{"compound": "hexagonal barium titanate", "space_group": "P6₃/mmc", "method": "hybrid DFT (HSE06)", "clamped-ion dielectric permittivity ε(∞)": 4.96, "frequency of the softest optical mode at the Brillouin-zone center [cm-1]": -136, "maximum phonon frequency ω_max at Γ (with NAC) [cm-1]": 795, "experiment": "BaTiO3 (P4mm): electronic permittivity = 5.76 (approximate, square of visible refractive index 2.4)"}
{"compound": "Cu₂MoO₄", "space_group": "P2/c", "system": "temperature: 900, bands: hse06, carriers: electrons, doping: 19", "method": "r2SCAN's bands fitted to HSE06's (with spin-orbit coupling)", "SOC-included HSE06 gap of the input bands [eV]": 2.13}
{"compound": "Ti3Sb", "space_group": "Pm-3n", "method": "r2SCAN, from the Fermi surface", "average unscreened plasma frequency [eV]": 2.90}
{"compound": "ScAlO₃ (scandium aluminate)", "space_group": "R3c", "method": "DFT (r2SCAN)", "remark": "without LO-TO splitting", "highest optical phonon frequency at Γ [cm-1]": 719}
{"compound": "MnCuAs", "space_group": "Pnma", "system": "(110) surface", "method": "DFT (r2SCAN)", "work function [eV]": 4.5}
{"compound": "CaPb₄Te₅", "space_group": "C2/m", "method": "DD-RSH-CAM with spin-orbit coupling", "theoretical electronic band gap [eV]": 0.7}
{"compound": "Hf₂N₃Sc", "space_group": "P3̄m1", "system": "(101̄3) facet", "method": "DFT (r2SCAN)", "γ_surf [J m-2]": 2.0}
{"compound": "2H-tungsten ditelluride", "system": "temperature: 900, bands: hse06, carriers: electrons, doping: 19", "method": "AMSET without the carriers' screening of phonons (r2SCAN's bands fitted to HSE06's, without spin-orbit coupling)", "AMSET-calculated electron mobility μe at 900 K [cm²/Vs]": 144, "electron mobility μe at 900 K along the second-highest-mobility axis (AMSET) [cm²/Vs]": 161, "Fröhlich scattering fraction for electrons in the impurity-free crystal at 900 K [%]": 70, "polar optical phonon scattering rate of electrons in the pure crystal at 900 K [per ps]": 15.2, "AMSET carrier mobility at an n-type doping level of 10¹⁹ cm⁻³ and T = 900 K [cm²/Vs]": 89, "electrical conductivity at an electron concentration of 10¹⁹ cm⁻³ and 900 K (AMSET) [S/cm]": 142}
{"compound": "Mn₃Sn", "space_group": "Cmcm", "method": "DFT (r2SCAN)", "remark": "the magnetic order is undecided", "maximum local magnetic moment [μB]": 3.85, "volume magnetization μ0M [T]": 0.00, "absolute spin polarisation at the Fermi level [%]": 0.00, "energy by which FM order is favored over the best competing order [meV per magnetic atom]": -30.7, "experiment": "Mn3Sn (P63/mmc): ordered moment = 3 μB (for Mn, by neutron diffraction)"}
{"compound": "PbSn2GeTe4", "space_group": "Cm", "method": "r2SCAN+rVV10", "volume per atom [Å³/atom]": 31}
{"compound": "B2 nickel monoaluminide", "method": "PBEsol, at 300 K with vibrations", "vibrationally corrected PBEsol equilibrium volume at 300 K [Å³/atom]": 11.88, "experiment": "volume = 11.96 Å³/atom (diffraction)"}
{"compound": "CuAu-ordered GaAlN2", "space_group": "P-4m2", "system": "temperature: 300, grain: 20, mass of: Ga, mass: 27.0", "method": "Boltzmann equation in r2SCAN, with Ga's mass set to 27", "directionally averaged κL at 300 K from the r2SCAN phonon BTE with one element's mass altered [W/(m·K)]": 236.60, "r2SCAN Boltzmann-transport lattice thermal conductivity κl along the best-conducting direction at 300 K after mass substitution on one element [W/(m·K)]": 239.83, "κ_lat along the lowest-conductivity axis (T = 300 K, BTE, r²SCAN, mass of one atomic species changed) [W/(m·K)]": 230.12, "κL,max/κL,min at 300 K (r²SCAN, BTE, mass of one element modified)": 1.04, "isotopically pure average lattice thermal conductivity at 300 K (r2SCAN, BTE, one element's mass changed) [W/(m·K)]": 247.02, "average phonon linewidth-to-frequency ratio at 300 K from the r2SCAN Boltzmann transport equation with the mass of one element modified [%]": 0.21}
{"compound": "AlCd₂Cs₂InTe₆", "space_group": "C2/c", "method": "DFT (r2SCAN)", "volume per atom [Å³/atom]": 40}
{"compound": "CaRe₂O₈ (calcium perrhenate)", "space_group": "P2₁3", "method": "hybrid DFT (HSE06)", "theoretical electronic band gap [eV]": 5.9}
{"compound": "Na₄NiO₄Pt", "space_group": "Pmmm", "system": "temperature: 300", "method": "Boltzmann equation in PET-MAD, on a structure that the potential relaxed and DFT didn't", "orientationally averaged κph at T = 300 K from the BTE with MLIP force constants [W/(m·K)]": 13.01, "κL along the highest-κL direction (BTE, MLIP, 300 K) [W/(m·K)]": 28.61, "κL along the lowest-κ direction at 300 K (MLIP, BTE) [W/(m·K)]": 2.79, "ratio of largest to smallest principal lattice thermal conductivity at 300 K from the phonon Boltzmann equation with a machine-learnt potential": 10.24, "average isotopically pure lattice thermal conductivity at 300 K (BTE, machine-learning potential) [W/(m·K)]": 13.12, "average fractional linewidth Γ/ω at T = 300 K from the phonon BTE with an ML potential [%]": 1.80}
{"compound": "BaRe₂O₈ (barium perrhenate)", "space_group": "P31m", "method": "DFT (r2SCAN)", "bulk modulus [GPa]": 37}
{"compound": "CrGe₂Li₆Mg₃O₁₂", "space_group": "Pm", "method": "derived from Berry phases under strain for piezoelectricity (r2SCAN+U, with HSE06's ε∞)", "thin-film sensor figure of merit (FOM) under substrate clamping [GV/m]": 15.8}
{"compound": "AlMg₃Rh₄", "space_group": "R3̄m", "method": "DFT (r2SCAN)", "r2SCAN electron-phonon resistivity at 300 K in the lowest-resistivity direction, including any SOC correction [μΩ cm]": 4.36}
{"compound": "Bi₅Ho₃Mg", "space_group": "P6₃/mcm", "method": "r2SCAN, from the optical spectrum", "free-carrier plasma frequency ωp [eV]": 2.81}
{"compound": "AsIn₂Te", "space_group": "R3̄m", "method": "r2SCAN+rVV10", "bulk modulus [GPa]": 64}
{"compound": "As₂Cd₃Ga₂SSe₂", "space_group": "Pmn2₁", "method": "DD-r2SCANH with spin-orbit coupling", "excess of the smallest direct bandgap over the fundamental bandgap at the DD-r2SCANH level [eV]": 0.00}
{"compound": "CsSb₂Zn₂", "space_group": "I4/mmm", "system": "spin-orbit: if heavy", "method": "the Boltzmann equation for a metal (on r2SCAN's electron-phonon coupling, with PBEsol's spin-orbit correction)", "ρph(300 K) from r2SCAN with any SOC correction [μΩ cm]": 36.57, "e-ph-limited resistivity at 300 K, minimised over current direction [μΩ cm]": 24.45, "resistivity anisotropy ρ_max/ρ_min": 184.68, "electron MFP at 300 K (r²SCAN, incl. SOC correction if any) [nm]": 8.4, "Drude momentum relaxation time of electrons at 300 K in r2SCAN, with any spin-orbit coupling correction included [fs]": 9.8, "r2SCAN resistivity of a square wire of width 8 nm at 300 K, including any spin-orbit correction [μΩ cm]": 34.1}
{"compound": "B₂Mg₆N", "space_group": "P6̄m2", "method": "DFT (r2SCAN)", "electrical resistivity at 300 K [μΩ cm]": 18}
{"compound": "HfSnO4", "space_group": "Cmmm", "method": "DFT (r2SCAN)", "mass density [g cm⁻³]": 8.09, "E_hull (compound itself excluded from the hull) [meV per atom]": 26, "cohesive energy [eV atom⁻¹]": 6.31}